{"formula": "ZrNbGe2Sb2", "sg": "P4mm", "xc": "rev-vdW-DF2", "volume per atom [Å³ per atom]": 21}
{"formula": "Mg4SrEr", "sg": "I-4m2", "xc": "DFT-PBEsol", "volume per atom [Å³ per atom]": 28}
{"formula": "ordered Mg0.4Cd0.6S0.6Se0.4", "sg": "R3m", "xc": "DFT-r2SCAN", "volume per atom [Å³ per atom]": 26}
{"formula": "L12 CrNi3", "sg": "Pm-3m", "xc": "MEAM (force field)", "volume per atom [Å³ per atom]": 11}
{"formula": "NbW3CN3", "sg": "Amm2", "xc": "DFT-HSE06", "volume per atom [Å³ per atom]": 10}
{"formula": "CuAlO2", "sg": "R-3m", "xc": "SevenNet-0 (machine-learned potential)", "volume per atom [Å³ per atom]": 9, "expt.": "volume = 10.04 Å³/atom (diffraction)"}
{"formula": "TiNiCuAl", "sg": "F-43m", "case": "8 GPa", "xc": "rMS-RPBEl", "volume per atom [Å³ per atom]": 12}
{"formula": "β-InSe", "sg": "P63/mmc", "case": "-0.5% uniaxial strain along [11-20]", "xc": "r2SCAN+D3(BJ)", "volume per atom [Å³ per atom]": 30}
{"formula": "ScSeF", "sg": "C2/m", "case": "(001)-plane biaxial strain: +2.25%", "xc": "HSE06+D3", "volume per atom [Å³ per atom]": 18}
{"formula": "Sr2AlNbO6", "sg": "I4/m", "case": "-1.2% [110] uniaxial strain", "xc": "BEEF-vdW", "remark": "doubtful", "volume per atom [Å³ per atom]": 12}
{"formula": "Ba2BeN2", "sg": "I4/mmm", "xc": "revTPSS", "volume per atom [Å³ per atom]": 20}
{"formula": "trirutile MgTa2O6", "case": "(001)-plane biaxial strain: -3%", "xc": "PET-OMat-S+D3(BJ) (machine-learned potential)", "volume per atom [Å³ per atom]": 11, "expt.": "unstrained MgTa2O6 (P42/mnm): volume = 11.38 Å³/atom (diffraction)"}
{"formula": "ordered W0.25Mo0.75SeTe", "sg": "P3m1", "xc": "rVV10", "volume per atom [Å³ per atom]": 24}
{"formula": "In6N3PAs2", "sg": "P31m", "case": "2 GPa", "xc": "DFT-HSE06", "volume per atom [Å³ per atom]": 21}
{"formula": "BaGeAs", "sg": "P-6m2", "xc": "HSE03", "volume per atom [Å³ per atom]": 29}
{"formula": "ordered In0.25Al0.75P0.75As0.25", "sg": "P3m1", "xc": "DFT (LDA)", "volume per atom [Å³ per atom]": 22}
{"formula": "AsSI", "sg": "P3m1", "xc": "PBEsol+D3(BJ)", "volume per atom [Å³ per atom]": 24}
{"formula": "CaSc2Rh3", "sg": "P4/mmm", "xc": "HSE12s", "volume per atom [Å³ per atom]": 17}
{"formula": "cubic CsCaBr3", "case": "+0.5% [001] uniaxial strain", "xc": "AM05", "volume per atom [Å³ per atom]": 37}
{"formula": "TaSe4", "sg": "P4/mcc", "xc": "DFT-r2SCAN", "volume per atom [Å³ per atom]": 23}
{"formula": "alpha-N", "sg": "Pa-3", "case": "1 GPa", "xc": "r2SCAN+D4", "volume per atom [Å³ per atom]": 18}
{"formula": "ZrSn2S3Se3", "sg": "P3m1", "xc": "rVV10", "volume per atom [Å³ per atom]": 25}
{"formula": "SiC", "sg": "Imm2", "xc": "DFT-PBEsol", "volume per atom [Å³ per atom]": 11, "expt.": "SiC (R3m): volume = 10.33 Å³/atom (diffraction)"}
{"formula": "Ag2CdPbS2Se2", "sg": "Fmm2", "xc": "AM05", "volume per atom [Å³ per atom]": 27}
{"formula": "TiCo3Ga4", "sg": "P4/mmm", "xc": "DFT-r2SCAN", "volume per atom [Å³ per atom]": 12}
{"formula": "YAgOTe", "sg": "R-3m", "xc": "DFT-r2SCAN", "volume per atom [Å³ per atom]": 21}
{"formula": "BSe", "sg": "R-3m", "xc": "rev-vdW-DF2", "volume per atom [Å³ per atom]": 16}
{"formula": "Sr2ThLi2Se5", "sg": "C2/m", "xc": "DFT-HSE06", "volume per atom [Å³ per atom]": 26}
{"formula": "Ba2Pd", "sg": "I4/mmm", "xc": "LAK", "volume per atom [Å³ per atom]": 44}
{"formula": "ScAsO3", "sg": "R3m", "xc": "DFT-HSE06", "volume per atom [Å³ per atom]": 15}
{"formula": "HfTaIn4", "sg": "P4/mmm", "case": "(001)-plane biaxial strain: -2%", "xc": "DFT-PBEsol", "volume per atom [Å³ per atom]": 21}
{"formula": "Lu2Pt2Ga", "sg": "C2/m", "xc": "r2SCAN+SOC", "volume per atom [Å³ per atom]": 20}